DFT results

At the r²SCAN+U level, Li1 Ni3 O4 (space group Pm-3m) (remark: the magnetic order is undecided) shows a maximum on-site magnetic moment of 1.59 μ_B, a magnetization of 0.28 T, an abs(P(E_F)) of 33 % and a magnetic energy difference ΔE = E_other − E_FM (lowest-energy other order) of -1 meV per magnetic atom.

According to r²SCAN, Er1 Fe9 Zr2(10-14) surface (space group R-3m) has an E_surf of 2.36 J m⁻².

According to r²SCAN+U, Cr1 Mo1 O7 V1(010) surface (space group P-1) has an E_surf of 0.37 J m⁻².

According to r²SCAN, the (013) surface of Ti3Nb2Mo (space group P21/m) has a work function of 4.47 eV.

At the r²SCAN level, LiAg11V12F72 (space group C2/m) shows a cell volume per atom of 14.8 Å³ per atom.

According to RPBE, the (131) surface of ErCoGe2 (space group Cmcm) has a H adsorption energy (RPBE) of -0.26 eV.

According to r²SCAN, zinc-blende GaAs (space group F-43m) has an electronic part of the relative permittivity at the r²SCAN level of 11.48. Measurements on it find an electronic permittivity of 10.91.

According to r²SCAN, Fe4 Nb1 Ti5 (space group P4/mmm) has a magnetic moment per atom of 0.00 Bohr magnetons per atom.

According to r²SCAN, Hg1 Mg11 Sc1 (space group C2/m) has a formation energy per atom of -0.02 eV atom⁻¹.

According to the study of adsorption in HSE06 (starting from r²SCAN+rVV10's structures), Cd1 Li2 Mg1 P2(100) surface (space group P-4m2) has a CO adsorption energy (HSE06) of -0.31 eV.

According to r²SCAN+rVV10, Ag1 Sc1 Se2 (space group P2_12_12_1) has a formation energy per atom of -1.26 eV atom⁻¹.

According to r²SCAN+rVV10, GdGaO3 (space group Pnma) has a calculated density of 8.21 g/cm^3, an E_hull (compound itself excluded from the hull) of 8 meV/atom and an E_coh of 6.19 eV atom⁻¹.

According to r²SCAN, B1 O4 V1 (space group I-4) has a calculated density of 2.48 g/cm^3, an E_hull (compound itself excluded from the hull) of 15 meV/atom and an E_coh of 6.19 eV atom⁻¹.

At the derived from HSE06, and from the study of self-trapping (r²SCAN, with the carrier's self-interaction removed), with any spin-orbit correction level, O8 Sn1 Zr3 (space group P1) shows a calculated separation of the self-trapped hole level from the CBM (any SOC correction included in the gap) of 3.36 eV.

According to r²SCAN, the (013) surface of Zr2S3 (space group Fddd) has a work function of 3.97 eV.

According to r²SCAN, O6 Sb1 Sc1 Zn2 (space group R3) has a formation energy per atom of -2.18 eV atom⁻¹.

At the r²SCAN level, Mg3 Pd3 Zn2(114) surface (space group Immm) shows an E_surf of 1.15 J m⁻².

According to r²SCAN0, orthorhombic perovskite lanthanum gallium oxide has a cell volume per atom of 11.6 Å³ per atom. In the lab, it shows a volume of 11.78 Å³/atom (diffraction).

At the r²SCAN+D4 level, Nb3 S2 (space group I4/mmm) shows a sliding barrier ΔE_slide of 8.18 meV Å⁻² and a barrier height for layer gliding (at the higher-barrier gap where there are two) of 8.18 meV Å⁻².

According to r²SCAN, against HSE06's band edges, a Pd substitutional on Sc (PdSc) in Ga5 O12 Sc3 (space group Ia-3d) has a donor ionisation energy (E_C − E_D) of 3.73 eV, an acceptor level position above E_v of 2.22 eV and a deepest defect energy level (above the VBM or below the CBM, whichever is closer) of 2.22 eV.

At the r²SCAN level, In1 N1 Zr2 (space group R-3m) shows a bulk elastic modulus of 139 GPa.

At the r²SCAN+rVV10 level, Ba2 H1 Sb1 (space group P4/nmm) shows an energy of the next band above the CBM at the same k-point, relative to the CBM of 0.08 eV, a minimum VB1–VB2 splitting over states near the VBM of 0.00 eV, a smallest principal effective mass of holes of 0.31 m_0, a largest principal effective mass of holes of 1.63 m_0, an energy separation between the VBM and the opposite-spin valence band edge of 0.00 eV and an energy separation to the next band at the valence band maximum of 0.00 eV.

According to r²SCAN+rVV10, Bi1 Lu4 P3 (space group I4/mmm) has a Wulff shape elongation of 1.13, a flatness of the equilibrium crystal shape of 1, a percentage area of the main crystallographic form in the equilibrium habit of 69 %, a weighted surface energy γ̄ (Wulff shape) of 0.79 J m⁻², a ΔE_f (5 nm particle) of -1.304 eV atom⁻¹ and an equilibrium crystal shape (ECS) sphericity Ψ of 0.80.

According to r²SCAN, Be8 Cd15 Nb1 O24 (space group P1) has a formation energy per atom of -1.78 eV atom⁻¹.

At the r²SCAN level, Co4 Ga1 Ge1 Zn2 (space group R-3m) shows a cell volume per atom of 11.5 Å³ per atom.

According to r²SCAN+rVV10, N3 Sr1 W1 (space group C2/c) has a formation energy per atom of -0.79 eV atom⁻¹.

At the HSE06 level, chalcopyrite zinc silicon diarsenide shows a calculated electronic band gap of 1.79 eV. Experimentally, ZnSiAs2 (I-42d) has a band gap of 1.7 eV (chalcopyrite, 300 K, direct).

According to r²SCAN, Ag16 Cu1 Hg7 O32 Si8 (space group P2) has a cell volume per atom of 14.1 Å³ per atom.

According to HSE06, pseudobrookite-type magnesium dititanate has a magnetic moment per atom of 0.00 Bohr magnetons per atom.

According to r²SCAN, interstitial H (H_i) in N3 Sc1 W1 (space group R3c) has a partial atomic volume of a single added H atom of 5.5 Å³ and a change in total magnetic moment of the cell on adding one H atom of 0.00 μ_B.

At the optB86b-vdW level, Ag1 Te5 (space group P-1) shows a formation energy per atom of 0.08 eV atom⁻¹.

At the r²SCAN level, Ir1 Mn3 (space group P6_3/mmc) shows a minimum site-exchange energy of two unlike atoms of 0.64 eV.